Computed values

According to B1WC, BaAu$_{2}$HfS$_{4}$ in No. 23 (constrained to the BaAu$_{2}$HfSe$_{4}$ lattice) has a calculated band gap of 2.53 eV. As measured, Tl2SnSe3 (Pnma) has a band gap of 1.3 eV. According to HSE, Tl$_{2}$SnSe$_{3}$ in No. 2 has a calculated band gap of 1.20 eV. At the HSE level, Li2HgGeS2Se2 in Fmm2 shows a calculated band gap of 2.14 eV. In experiments on TlSbP2S6 (P21), the band gap is 2.34 eV (powder, diffuse reflectance). At the HSE level, TlSbP$_{2}$S$_{6}$ in No. 4 shows a calculated band gap of 3.03 eV. At the r²SCAN level, ordered In$_{0.25}$Al$_{0.75}$Sb$_{0.5}$As$_{0.5}$ in No. 160 (remark: doubtful: the gap is so narrow that the bands may be crossed or inverted) shows a calculated band gap of 0.11 eV. At the GGA-PBEsol level, SrHOI in No. 12 (constrained to the SrHOBr lattice) shows a calculated band gap of 4.26 eV. At the HSE12 level, Ti$_{4}$Fe$_{5}$Ga in No. 123 shows a calculated band gap of 0.00 eV. According to HSE, NaAlCr$_{2}$O$_{8}$ in No. 12 has a calculated band gap of 3.64 eV.